First-principles data

Calculations on Ag1 Mg6 Rh1 (I4/mmm) with rev-vdW-DF2 yield a density of states within about 0.2 eV of the Fermi level of 0.321 states/eV per atom.
Calculations on substitutional Ge on the Ga site (Ge(Ga)) in Ga1 Rh1 Ru1 Ta1 (I-4m2) (site fraction 1/8) with HSE06 yield a density of states within about 0.4 eV of the Fermi level of 0.229 states/eV per atom.
Calculations on a (100)-oriented O8 Sc2 V3 surface (C2/m) (d_slab = 9.9 Å) with HSE06 (remark: doubtful: it includes the strain energy of another functional's geometry) yield a surface energy of 1.7 J/m².
With DD-r2SCANH+SOC, we obtain for ordered Sc0.125Ga0.5Al0.375N (Cm) a computed widest gap near the Fermi level of 4.552 eV and a computed gap between filled and empty levels of 4.552 eV.
Calculations on a neutral Ba vacancy (site 2 of 2) in Ba6PdAu2Ag (R3) (30-atom cell, from the pure elements) with r2SCAN yield a formation energy of 1.6 eV.
With HSE06, we obtain for a slab model of the (110) surface of Al1 Ir1 Ru1 Ti1 (ca. 11 Å thick, outermost aluminum exchanged for gallium) a computed band gap of 0.0 eV.
Measurements on undoped GeSe (Pnma) find a band gap of 1.0 eV (single crystal, optical absorption). With LC-ωPBE, we obtain for a neutral Ge vacancy (3-fold site) in GeSe (Cm) (30-atom cell) (remark: doubtful) a computed widest gap near the Fermi level of 4.221 eV.
With r2SCAN, we obtain for Ba1 Ga1 Pd2 (R-3m) a volume of 24 Å³ per atom.
With HSE06, we obtain for a (10-10)-oriented Al3 Ir1 Ni2 Y3 surface (P-62m) (d_slab = 6.0 Å) a density of states within about 0.2 eV of the Fermi level of 0.535 states/eV per atom.
Calculations on substitutional Se on the Sb site (Se(Sb)) in a sheet of Ge1 Sb1 Te3 (site fraction 1/8) with vdW-DF-cx yield a density of states within about 0.4 eV of the Fermi level of 0.469 states/eV per atom.
Calculations on the neutral B interstitial (B(i)) in Ca1 Cu2 Ge1 (P6_3/mmc) (32-atom host supercell, chemical potentials taken from the elemental phases) with HSE06 (remark: doubtful: it includes the strain energy of another functional's geometry) yield a formation energy of 1.7 eV.
With HSE06, we obtain for a (010)-oriented Ti4 W1 surface (P2_1/m) (d_slab = 9.1 Å) a work function of 4.5 eV.
Calculations on ordered Al0.625Ga0.375Sb0.5As0.5 (Cm) with SCAN (remark: doubtful: it includes the strain energy of another functional's geometry) yield a formation energy of -0.2 eV per atom.
With PBEsol, we obtain for Ca3 Ga1 N1 (Pm-3m) a density of states within about 0.4 eV of the Fermi level of 0.703 states/eV per atom.
With HSE06, we obtain for a neutral vacant Sc site (Va(Sc)) (site 2 of 2) in O6 Sc2 Ti1 V1 (R3) (40-atom host supercell) (remark: not the ground state) a net spin moment of the cell of 9 μB.
With r2SCAN, we obtain for a slab model of the (11-20) surface of ordered Cs0.8K0.2H (thickness ≈ 9 Å, indices referred to the ordered cell, Rb substituted for the outermost Cs) a computed band gap of 2.9 eV.
Calculations on Zn substituting for Cu in Ca4Cu (P-421c) (25% Zn) with HISS yield a density of states within about 0.4 eV of the Fermi level of 0.713 states/eV per atom.
Calculations on a (100)-oriented Ni2 Si2 Sm1 surface (I4/mmm) (d_slab = 4.0 Å) with PBEsol+DMFT (remark: 4f levels left out) yield a computed band gap of 0.0 eV.
With r2SCAN, we obtain for substitutional vanadium on the Ta site (site 1 of 4) in Mo3 Ta5 (I4mm) (site fraction 1/20) a substitution energy of 0.3 eV.
Calculations on Ge1 H3 K1 (P2_1/m) with LDA yield a formation energy of -0.2 eV per atom.
With HISS+SOC, we obtain for Pb2 Pt1 (I4/mcm) a computed band gap of 0.0 eV.
With WC, we obtain for In1 Ni1 Ti1 Zn1 (F-43m) a bulk modulus of 143 GPa.
With PBEsol, we obtain for substitutional Ag on the Au site (Ag(Au)) (5-fold site) in Al1 Au3 Sr2 Zn4 (C222) (site fraction 1/9) a density of states within about 0.4 eV of the Fermi level of 0.441 states/eV per atom.
With PBEsol, we obtain for In2 N6 Sc1 Y3 (Pmmm) a hole mass (harmonic mean over directions) of 0.325 m_e, a shear modulus (Hill average) of 111.0 GPa, a Young's modulus (Hill average) of 275.2 GPa, a highest zone-centre vibration of the computed cell of 574.3 cm⁻¹, an energy of mixing from YScN2 and YInN2 in the Pmmm structure of 23.75 meV/atom and a Poisson's ratio (Hill average) of 0.239.